First-principles data

r²SCAN+rVV10 predicts that thallium hexafluorogermanate (Fm-3m) has a volume of 16.5 Å3/atom.

DFT-r2SCAN predicts that lead aluminum tantalum oxide (Pb2AlTaO6) (Fm-3m) has an energy relative to competing phases of 45 meV per atom.

DFT-r2SCAN predicts that rutile-type zirconia (P42/mnm) has an ion-clamped dielectric constant of 4.67, a min. optical phonon freq. of 117 cm-1, a highest optical phonon frequency for q → 0 including the nonanalytic term of 779 cm-1, a highest principal index of refraction of 2.25 and a maximum principal value of the zirconium Born effective charge tensor of 6.40 e. Experimentally, ZrO2 (phase not stated) has an electronic permittivity of 4.8 (from refractive index squared).

DFT-r2SCAN gives Ti2IrB2 (Cmmm) a D_calc of 9.32 g cm⁻³, an energy relative to competing phases of 9 meV per atom, an atomization energy per atom of 6.81 eV/atom and an electronic density of states at the Fermi level N(EF) of 0.41 per eV per atom.

DFT-r2SCAN gives barium palladium bismuth sulfide (Ba3Pd2Bi2S) (R-3m) a plasma frequency anisotropy ωp,mid/ωp,min of 14.0.

DFT-r2SCAN predicts that platinum disulfide (Pnnm) has a volume of 18.0 Å3/atom. When PtS2 (P-3m1) is measured, the volume is 18.26 Å³/atom (diffraction).

DFT-r2SCAN predicts that beryllium tungsten nitride (BeWN2) (P63mc) has a volume of 8.9 Å3/atom.

DFT-r2SCAN gives samarium titanium tantalum oxide (SmTiTaO6) (Pna21) (remark: 4f moments left out) a magnetic moment of 0.00 Bohr magnetons per atom.

DFT-r2SCAN gives magnesium palladium iodide (MgPdI6) (P312) an electric field gradient Vzz at the I site of 75.25 10²¹ V/m², a field-gradient asymmetry (Vxx − Vyy)/Vzz at the I nucleus of 0.42 and a magnitude of e²Qq/h for ¹²⁷I of 1251.8 MHz.

DFT-PBEsol predicts that lithium dihydrogen phosphate (Fdd2) has a volume of 9.1 Å3/atom. In the lab, LiH2PO4 (Pna21) shows a volume of 10.29 Å³/atom (diffraction).

a calculation of masses (PBEsol's bands fitted to HSE06's, without spin-orbit coupling) gives calcium hafnium sulfide (Ca2HfS4) (Pbam) (carriers: electrons) a HSE06 minimum direct CB1–CB2 splitting near the CBM of 0.00 eV.

r²SCAN+rVV10 gives cesium rubidium vanadium oxide (Cs4RbVO4) (I41/a) a D_calc of 2.53 g cm⁻³, an energy relative to competing phases of 104 meV per atom, an atomization energy per atom of 3.85 eV/atom and an electronic density of states at the Fermi level N(EF) of 0.09 per eV per atom.

DFT-r2SCAN predicts that lithium zirconium oxide (Li6Zr2O7) (C2/c) has a maximum eigenvalue of the hole effective-mass tensor of 8.92 m₀, a VB1–VB2 splitting at the VBM of 0.09 eV, a minimum interband spacing to the next-higher band over near-edge electron states of 0.00 eV, a smallest separation ΔE_min to the next band for near-edge hole states of 0.00 eV, a splitting between the spin-up and spin-down conduction band minima of 0.00 eV and an abs(Ev↑ − Ev↓) of 0.00 eV.

DFT-r2SCAN predicts that mercury tin selenide (Hg2SnSe4) (I-42m) (remark: without LO-TO splitting) has an ω_max(Γ) of 230 cm-1.

DFT-PBEsol predicts that Hf2CP (P63/mmc) has a room-temperature resistivity of 26.1 μΩ-cm.

r²SCAN+rVV10 predicts that CuGeI2 (P-3m1) has an enthalpy of formation of -0.17 eV/atom.